Simulation summary

* ordered Cd₀.₇₅Zn₀.₂₅O in P1̄, #2, C2/m order: r²SCAN computed band gap 0.20 eV [lab value: Cd0.75Zn0.25O (alloy, Fm-3m): optical gap = 2.8 eV]
* TeO2 in P212121: HSE06@PBE computed band gap 4.12 eV [lab value: TeO2 (amorphous): optical gap = 3.79 eV (bulk glass)]
* NaSbTe₂ in R3̄m, #166: HSE06@PBE computed band gap 1.18 eV [lab value: NaSbTe2 (alloy, Fm-3m): band gap = 0.47 eV]
* KScSn₂O₆ in Amm2, #38, on the lattice of KScTi2O6: GGA-PBE computed band gap 2.30 eV
* Na₃SbS₄ in I4̄3m, #217, +2% uniaxial strain along [111]: GW (G0W0@PBE) computed band gap 3.35 eV
* LaLuGeI₂, 2D sheet: GGA-PBE computed band gap 0.37 eV
* HfSiC₂ in R3m, #160: r²SCAN computed band gap 1.58 eV
* SnPb₂S₃ in Immm, #71, +3% biaxial strain in the (001) plane: GGA-PBEsol computed band gap 0.00 eV
* BaBr₂ in Fm3̄m, #225, on the lattice of BaCl2: HSE06@PBE computed band gap 5.83 eV
* wurtzite CdTe: HSE computed band gap 1.64 eV [lab value: CdTe (P63mc): band gap = 1.47 eV (film, UV-Vis absorption)]
* In₂CuSn in P3̄m1, #164: GGA-PBE computed band gap 0.00 eV
* Sb₈Te₉ in R3̄m, #166, +2% uniaxial strain along [11-20]: revPBE+D3(BJ) computed band gap 0.00 eV
* WMoN2 in P3m1, -0.75% biaxial strain in the (11-20) plane: AM05 computed band gap 0.00 eV
* TaW6 in I4/mmm, -0.75% biaxial strain in the (001) plane: WC computed band gap 0.00 eV
* Ru₉Pt in P6̄m2, #187, -1.5% biaxial strain in the (10-10) plane: DFT-LDA computed band gap 0.00 eV
* Y₄P₂Te₃ in P6̄m2, #187: r²SCAN computed band gap 0.00 eV